Simulation summary

- CSi3 [No. 8]: PET-MAD-S 1.6 (machine-learned potential) (remark: without LO-TO splitting) highest optical phonon frequency at Γ 747 cm^-1
- AsS2Sc3Se4 [No. 8], +1.5% uniaxial strain along [010]: MACE-MPA-0+D3(BJ) (machine-learned potential) (remark: without LO-TO splitting) highest optical phonon frequency at Γ 299 cm^-1
- AlTa2W [No. 131]: PBEsol (remark: without LO-TO splitting) highest optical phonon frequency at Γ 325 cm^-1
- CoO2Pt delafossite: PET-OMAD-S (machine-learned potential) (remark: without LO-TO splitting) highest optical phonon frequency at Γ 709 cm^-1; vs expt.: highest zone-centre phonon 728 cm⁻¹ (delafossite, A1g, highest of Raman-active modes only, Raman scattering)
- Pb3CdS2Se2 [R3m]: PET-OMat-S (machine-learned potential) (remark: without LO-TO splitting) highest optical phonon frequency at Γ 218 cm^-1
- C2BrNO [P-1], at 1.5 GPa: r²SCAN+D3(BJ) (remark: without LO-TO splitting) highest optical phonon frequency at Γ 2295 cm^-1
- AlN4Sc2Y [No. 166], +1.6% biaxial strain in the (10-10) plane: r²SCAN (remark: without LO-TO splitting) highest optical phonon frequency at Γ 673 cm^-1
- strontium dioxide (SrO2) [No. 63], +2.25% uniaxial strain along [001], other dimensions held: PBEsol (remark: without LO-TO splitting) highest optical phonon frequency at Γ 898 cm^-1; vs expt.: unstrained SrO2 (I4/mmm): highest zone-centre phonon 865 cm⁻¹ (powder, Raman)
- HNaRb2Te [No. 123]: PBEsol (remark: without LO-TO splitting) highest optical phonon frequency at Γ 734 cm^-1
- BeCs2O2 [No. 139]: PBEsol (remark: without LO-TO splitting) highest optical phonon frequency at Γ 1406 cm^-1
- SnPbGe2Te6 [P312], +1% biaxial strain in the (0001) plane, other dimensions held: r²SCAN+rVV10 (remark: without LO-TO splitting) highest optical phonon frequency at Γ 272 cm^-1
- Mg3HgSe4 [P-43m], +2.4% biaxial strain in the (111) plane: r²SCAN (remark: without LO-TO splitting) highest optical phonon frequency at Γ 291 cm^-1
- Mo3Ta2W [No. 38]: PET-MAD-S 1.6 (machine-learned potential) (remark: without LO-TO splitting) highest optical phonon frequency at Γ 217 cm^-1
- BrF3Sn2 [No. 63], on the lattice of Sn2F3I: r²SCAN (remark: without LO-TO splitting) highest optical phonon frequency at Γ 411 cm^-1
- rutile vanadium(IV) oxide [No. 136], at 10 GPa: HSE06 (remark: without LO-TO splitting) highest optical phonon frequency at Γ 864 cm^-1; vs expt.: VO2 (low-temperature phase, P21/c) at ambient pressure: highest zone-centre phonon 710 cm⁻¹ (infrared-active, E perpendicular to a_m, infrared spectroscopy)
- wolframite InTaO4 [P2/c], -0.5% biaxial strain in the (001) plane: PBEsol (remark: without LO-TO splitting) highest optical phonon frequency at Γ 808 cm^-1; vs expt.: unstrained InTaO4 (P2/c): highest zone-centre phonon 829 cm⁻¹ (powder, Raman scattering)
- ScY3Ga2N6 [P3m1], on the lattice of ScIn3Ga2N6: r²SCAN (remark: without LO-TO splitting) highest optical phonon frequency at Γ 773 cm^-1
- NbPd2V [No. 123]: HSE06 (remark: without LO-TO splitting) highest optical phonon frequency at Γ 237 cm^-1
- SnCd4S2Te3 [R3m]: r²SCAN (remark: without LO-TO splitting) highest optical phonon frequency at Γ 255 cm^-1
- AgAu5 [No. 123]: PBEsol (remark: without LO-TO splitting) highest optical phonon frequency at Γ 161 cm^-1
- Pb2CdTeO6 [Fm-3m]: PBEsol (remark: without LO-TO splitting) highest optical phonon frequency at Γ 758 cm^-1
- MgSe [P42/mnm], -0.8% biaxial strain in the (100) plane: PBEsol (remark: without LO-TO splitting) highest optical phonon frequency at Γ 313 cm^-1
- Ga2STe2 [No. 44]: PBEsol (remark: without LO-TO splitting) highest optical phonon frequency at Γ 360 cm^-1
- YSc2In3Te6 [C2/m]: SevenNet-0 (machine-learned potential) (remark: without LO-TO splitting) highest optical phonon frequency at Γ 178 cm^-1